Cr$_{4}$AlN$_{3}$ in P6$_{3}$/mmc by HSE06 hybrid DFT => net magnetic moment μ 1.4 μ_B/atom
Sc$_{3}$Hf$_{3}$MnTeSe in P$\bar{6}$, ferromagnetic order by WC => net magnetic moment μ 0.1 μ_B/atom
Sn$_{2}$VTe$_{4}$ in P$\bar{1}$ by r2SCAN meta-GGA => net magnetic moment μ 0.0 μ_B/atom
MnFeCo$_{2}$Pd$_{4}$ in Pmm2, constrained to the MnFeCo$_{2}$Ni$_{4}$ lattice by r2SCAN meta-GGA => net magnetic moment μ 1.4 μ_B/atom
MnNbZn$_{4}$ in F$\bar{4}$3m by DFT-LDA => net magnetic moment μ 0.1 μ_B/atom
Ta$_{3}$Mn$_{8}$Cd in P3m1 by r2SCAN meta-GGA (remark: doubtful) => net magnetic moment μ 0.6 μ_B/atom
NiGaSi$_{2}$O$_{6}$ in R3 by PBEsol+SOC => net magnetic moment μ 0.1 μ_B/atom
Ni$_{2}$CoCuIn$_{2}$ in P3m1, constrained to the Ni$_{2}$AgCuIn$_{2}$ lattice by vdW-DF2 => net magnetic moment μ 0.1 μ_B/atom
SrB$_{2}$MnO$_{6}$ in R$\bar{3}$, magnetic ordering: UUD by HSE06 hybrid DFT => net magnetic moment μ 0.1 μ_B/atom
Mn$_{2}$Fe$_{5}$Ni in P4mm by MGGAC => net magnetic moment μ 2.4 μ_B/atom
PtCoSn in C2/m, constrained to the PtCoGa lattice by r2SCAN meta-GGA => net magnetic moment μ 0.4 μ_B/atom
CoNi$_{3}$ in P$\bar{6}$m2, (0001) in-plane biaxial strain of +1% by r²SCAN+rVV10 => net magnetic moment μ 1.0 μ_B/atom [expt.: unstrained Co0.25Ni0.75 (alloy, Fm-3m): saturation moment per atom 0.89 μB]
Sc$_{3}$CoIn$_{2}$ in P4/mmm by TASK => net magnetic moment μ 0.1 μ_B/atom
C$_{10}$H$_{24}$N$_{2}$NiO$_{6}$ in C2, under 3 GPa pressure by TASK => net magnetic moment μ 0.0 μ_B/atom
L10 CoPt in P4/mmm by HSE06 hybrid DFT (remark: doubtful: it relaxed to a cell whose proportions differ from the given one's by over 8%) => net magnetic moment μ 1.3 μ_B/atom [expt.: net moment 1.2 μB/atom]
B2 RhFe in Pm-3m by rSCAN => net magnetic moment μ 2.2 μ_B/atom [expt.: saturation moment per atom 1.85 μB (CsCl-type, polycrystal, 52.0 at.% Rh; high-temperature ferromagnetic phase, extrapolated to 0 K, magnetization)]
Fe2P2O7 in C2/m, -0.5% uniaxial strain along [010] by DFT (PBEsol) => net magnetic moment μ 0.7 μ_B/atom
UPtGa$_{5}$ in P4/mmm by MS0 (remark: doubtful) => net magnetic moment μ 0.1 μ_B/atom
Sc4RhCo2Hg in R-3m, +2.4% biaxial strain in the (0001) plane, other dimensions held by HSE12 => net magnetic moment μ 0.3 μ_B/atom
GdCo$_{2}$Ge$_{2}$ in I4/mmm, constrained to the NpCo$_{2}$Ge$_{2}$ lattice by rev-vdW-DF2+U+SOC => net magnetic moment μ 1.4 μ_B/atom
RhAgF$_{6}$ in R$\bar{3}$ by r2SCAN meta-GGA => net magnetic moment μ 0.2 μ_B/atom
Hf$_{4}$VS$_{8}$Te$_{2}$ in P3m1 by HSE03 => net magnetic moment μ 0.1 μ_B/atom
GdSb$_{2}$ in P4/nmm by PBEsol+U => net magnetic moment μ 0.0 μ_B/atom
Mn$_{4}$VFeGe$_{2}$N$_{2}$ in I422 by TASK (remark: doubtful) => net magnetic moment μ 1.3 μ_B/atom